Crystal, Symmetry, Case, expt., Method, Remark, Highest-frequency Γ mode without LO–TO splitting [1/cm]
3C-SiC, F-43m, +1% biaxial strain in the (111) plane, "unstrained SiC (3C (zinc blende), F-43m): highest zone-centre phonon = 797.5 cm⁻¹ (292 K, FTIR reflectance)", r2SCAN meta-GGA, without LO-TO splitting, 793
Li2InGaSe4 (lithium indium gallium selenide), I-42m, -, -, DFT (PBEsol), without LO-TO splitting, 358
LuScCu2O2Te2, P4mm, on the lattice of LuScCu2O2Se2, -, MACE-MPA-0 (machine-learned potential), without LO-TO splitting, 491
InAl3AsSb3, P3m1, using the InGa3AsSb3 cell parameters, -, r2SCAN meta-GGA, without LO-TO splitting, 352
LaAlPAs, P-4m2, -, -, DFT (PBEsol), without LO-TO splitting, 369
K2PbGeBr6, R3, 1.5 GPa, -, r2SCAN meta-GGA, without LO-TO splitting, 165
CaTi2O5 (calcium titanium oxide), C2, -, -, rigid-ion Morse (force field), without LO-TO splitting, 842
Na4H2O2BrCl, Pm, -2% [010] uniaxial strain, -, r2SCAN meta-GGA, without LO-TO splitting, 3766
RbK2I3, P-3m1, -, -, r2SCAN meta-GGA, without LO-TO splitting, 128
MgZrCo4 intermetallic, F-43m, -, -, r2SCAN meta-GGA, without LO-TO splitting, 322
diplatinum silicide (Pt2Si), I4/mmm, ε_biax = +2.4% in the (100) plane, -, r2SCAN meta-GGA, without LO-TO splitting, 325
GaBiSSe3, P1, -, -, DFT (PBEsol), without LO-TO splitting, 348
RbAuH2I4, I222, on the lattice of RbAgH2I4, -, optB88-vdW, without LO-TO splitting, 625
TaSe4 (tantalum selenide), P4/mcc, -, -, PET-OMAD-S (machine-learned potential), without LO-TO splitting, 222
TiNb2Mo3 intermetallic, Cmm2, -, -, DFT (PBEsol), without LO-TO splitting, 255
MgZrRu4 intermetallic, F-43m, using the MgZrFe4 cell parameters, -, r2SCAN meta-GGA, without LO-TO splitting, 393